Computed values

[SCAN+rVV10] triclinic Ga2 Mg1 Se3 Te1 (space group P1): calculated lowest direct band-gap energy E_dir = 2.072 eV
[B1WC] rhombohedral ordered Mg0.4Cd0.6Se0.6Te0.4 (space group R3m), -2.4% [0001] uniaxial strain: calculated lowest direct band-gap energy E_dir = 1.281 eV
[DFT-HSE06] tetragonal Ba1 O4 W1 (space group I41/amd): calculated lowest direct band-gap energy E_dir = 6.065 eV
[HSEsol] tetragonal O2 Si1 (space group I-4): calculated lowest direct band-gap energy E_dir = 7.503 eV [expt.: O2 Si1 (P42/mnm): optical gap = 8.75 eV (single crystal, 290 K, optical absorption threshold)]
[DFT-HSE06] tetragonal Li1 Rb1 S1 (space group P42/mmc): calculated lowest direct band-gap energy E_dir = 2.955 eV
[optB86b-vdW] tetragonal ordered Ba0.5Sr0.5CuSF (space group P4mm), strained +1.2% in shear between [110] and [001]: calculated lowest direct band-gap energy E_dir = 1.654 eV
[DFT-r2SCAN] SrCa2As2 (space group P-3m1), -2.4% biaxial strain in the (0001) plane: calculated lowest direct band-gap energy E_dir = 2.147 eV
[DFT-HSE06] M-type LuTaO4 (space group C2/c): calculated lowest direct band-gap energy E_dir = 5.796 eV